Calculated properties

With r²SCAN shifted to the HSE06 gap, we obtain for Bi2O2(SeO4) in Ccce a refractive index n_a at 589 nm of 2.29, a refractive index along the b axis at 589 nm of 2.25 and a refractive index n_c at 589 nm of 2.29. Experiment gives NaLaSiO4 (hexagonal) a refractive index of 1.867 (at 589 nm, in the basal plane) and a refractive index of 1.84 (at 589 nm, along c). With r²SCAN shifted to the HSE06 gap, we obtain for NaLaSiO4 in Pnma a refractive index n_a at 589 nm of 1.79, a refractive index along the b axis at 589 nm of 1.75 and a refractive index n_c at 589 nm of 1.78. With r²SCAN+rVV10 shifted to the HSE06 gap, we obtain for NaLi2CeBi2 in P-3m1 an index of refraction at 589 nm for light polarized perpendicular to the c-axis of 3.87 and a refractive index n_c at 589 nm of 3.67. With r²SCAN shifted to the HSE06 gap, we obtain for BaLa2IrO6(O2) in P2/m a principal refractive index at 589 nm (axis nearly normal to the ab plane) of 2.96, a refractive index along the b axis at 589 nm of 3.54 and a refractive index n at 6° from [100] (λ = 589 nm) of 3.69. Calculations on SrFeOS in P21/m with r²SCAN shifted to the HSE06 gap yield a refractive index along the b axis at 589 nm of 2.21, a refractive index n at 17° from [100] (λ = 589 nm) of 2.22 and a n(589 nm) at 10° from c of 2.28. Calculations on K3Bi2TiTe6 in C2/m with r²SCAN+rVV10 shifted to the HSE06 gap yield a refractive index along c* at a wavelength of 589 nm of 2.82, a refractive index along the b axis at 589 nm of 3.32 and a refractive index n_a at 589 nm of 3.53. Calculations on LaCoO3 in C2/c with r²SCAN+U shifted to the HSE06 gap yield a refractive index n at 9° from [100] (λ = 589 nm) of 2.31, a refractive index along the b axis at 589 nm of 2.32 and a principal refractive index at 589 nm (axis nearly normal to the ab plane) of 2.45. With r²SCAN shifted to the HSE06 gap, we obtain for Li2CeSmSe4 in P2/m an index of refraction for 589 nm light polarized perpendicular to the bc-plane of 2.34, a refractive index along the b axis at 589 nm of 2.45 and a refractive index n_c at 589 nm of 2.45. With r²SCAN+rVV10 shifted to the HSE06 gap, we obtain for C13H12F3IN2 in P-1 a refractive index at 589 nm in a direction 29° from the b axis of 1.63, a n(589 nm) at 52° from c of 1.78 and a refractive index n at 31° from [100] (λ = 589 nm) of 2.07. Calculations on HgAu2S2 in C2/m with r²SCAN+rVV10 shifted to the HSE06 gap yield a n(589 nm) at 34° from c of 2.76, a refractive index along the b axis at 589 nm of 2.87 and a refractive index n at 32° from [100] (λ = 589 nm) of 3.19. With r²SCAN shifted to the HSE06 gap, we obtain for Na4MnNp3N8 in P-1 a n(589 nm) at 55° from c of 1.16, a refractive index at 589 nm nearly normal to the ac plane of 2.29 and a refractive index n at 30° from [100] (λ = 589 nm) of 3.36. With r²SCAN+rVV10 shifted to the HSE06 gap, we obtain for Rb3TeS2 in P-62m an index of refraction at 589 nm for light polarized perpendicular to the c-axis of 1.83 and a refractive index n_c at 589 nm of 2.59. Calculations on CeTiO4 in P2/c with r²SCAN shifted to the HSE06 gap yield a n(589 nm) at 28° from c of 2.46, a refractive index along the b axis at 589 nm of 2.48 and a refractive index n at 36° from [100] (λ = 589 nm) of 2.61. Calculations on CaMnAs2O7 in P21/c with r²SCAN+U shifted to the HSE06 gap yield a n(589 nm) at 39° from c of 1.73, a refractive index n at 16° from [100] (λ = 589 nm) of 1.77 and a refractive index along the b axis at 589 nm of 1.78. With r²SCAN shifted to the HSE06 gap, we obtain for Ga2S3 in Imm2 a refractive index n_a at 589 nm of 2.41, a refractive index along the b axis at 589 nm of 2.46 and a refractive index n_c at 589 nm of 2.47. Calculations on CdZn(SCN)4 in I-4 with r²SCAN shifted to the HSE06 gap yield an index of refraction at 589 nm for light polarized perpendicular to the c-axis of 1.99 and a refractive index n_c at 589 nm of 1.84. With r²SCAN+rVV10 shifted to the HSE06 gap, we obtain for ZrSeSI2 in P-1 a n(589 nm) at 46° from c of 2.79, a refractive index at 589 nm in a direction 37° from the b axis of 2.86 and a refractive index n at 27° from [100] (λ = 589 nm) of 2.98. In experiments on BaMnF4 (Cmc21), the refractive index is 1.489 (least principal value) and the refractive index is 1.48 (at 589 nm, least principal value). Calculations on BaMnF4 in Cmc21 with r²SCAN+U shifted to the HSE06 gap yield a refractive index n_a at 589 nm of 1.54, a refractive index along the b axis at 589 nm of 1.52 and a refractive index n_c at 589 nm of 1.53. With r²SCAN+rVV10 shifted to the HSE06 gap, we obtain for NaBr11 in P-1 a refractive index at 589 nm in a direction 43° from the b axis of 2.34, a n(589 nm) at 21° from c of 2.66 and a refractive index n at 42° from [100] (λ = 589 nm) of 2.87. With r²SCAN+rVV10 shifted to the HSE06 gap, we obtain for RbLiSeCl6 in P312 an index of refraction at 589 nm for light polarized perpendicular to the c-axis of 2.12 and a refractive index n_c at 589 nm of 2.08. Calculations on RbTl2PbBr5 in Immm with r²SCAN shifted to the HSE06 gap + SOC yield a refractive index n_a at 589 nm of 2.38, a refractive index along the b axis at 589 nm of 2.23 and a refractive index n_c at 589 nm of 2.38. Calculations on C14H9Cu2N5S2 in P21 with r²SCAN+rVV10 shifted to the HSE06 gap yield a refractive index along the b axis at 589 nm of 1.96, a refractive index n_c at 589 nm of 2.04 and an index of refraction for 589 nm light polarized perpendicular to the bc-plane of 2.42. With r²SCAN+rVV10 shifted to the HSE06 gap, we obtain for SnGe2F8 in C2/m a refractive index along c* at a wavelength of 589 nm of 1.62, a refractive index n_a at 589 nm of 1.70 and a refractive index along the b axis at 589 nm of 1.71. Calculations on C3H10N10O2 in P-1 with r²SCAN+rVV10 shifted to the HSE06 gap yield a refractive index n at 27° from [100] (λ = 589 nm) of 1.49, a refractive index at 589 nm in a direction 33° from the b axis of 1.84 and a n(589 nm) at 42° from c of 1.98. With r²SCAN+rVV10 shifted to the HSE06 gap, we obtain for EuSnI4 in P2/m a refractive index n_a at 589 nm of 2.17, a refractive index n_c at 589 nm of 2.24 and a refractive index along the b axis at 589 nm of 2.27. Calculations on NaPdPtO4 in Imma with r²SCAN shifted to the HSE06 gap yield a refractive index n_a at 589 nm of 2.73, a refractive index along the b axis at 589 nm of 2.76 and a refractive index n_c at 589 nm of 3.21. Calculations on Rb2Pt3Se4 in Fmmm with r²SCAN+rVV10 shifted to the HSE06 gap yield a refractive index n_a at 589 nm of 2.96, a refractive index along the b axis at 589 nm of 3.04 and a refractive index n_c at 589 nm of 3.36. In experiments on SnS (Pnma), the refractive index is 3.6 (single crystal, doped, infrared reflectivity). Calculations on α-SnS in Pnma with r²SCAN+rVV10 shifted to the HSE06 gap yield a refractive index n_a at 589 nm of 4.12, a refractive index along the b axis at 589 nm of 4.66 and a refractive index n_c at 589 nm of 4.26. With r²SCAN shifted to the HSE06 gap, we obtain for Ag3V4O12 in P1 a refractive index at 589 nm in a direction 27° from the b axis of 2.37, a refractive index n at 10° from [100] (λ = 589 nm) of 2.65 and a principal refractive index at 589 nm (axis nearly normal to the ab plane) of 2.86. Calculations on NbBr3 in P-1 with r²SCAN+rVV10 shifted to the HSE06 gap yield a n(589 nm) at 39° from c of 2.16, a refractive index n at 63° from [100] (λ = 589 nm) of 2.37 and a refractive index at 589 nm in a direction 32° from the b axis of 3.59. With r²SCAN shifted to the HSE06 gap, we obtain for MgSeO4 in Cmcm a refractive index n_a at 589 nm of 1.72, a refractive index along the b axis at 589 nm of 1.71 and a refractive index n_c at 589 nm of 1.75. With r²SCAN shifted to the HSE06 gap, we obtain for SrV2O6 in C222 a refractive index n_a at 589 nm of 2.12, a refractive index along the b axis at 589 nm of 2.01 and a refractive index n_c at 589 nm of 2.04.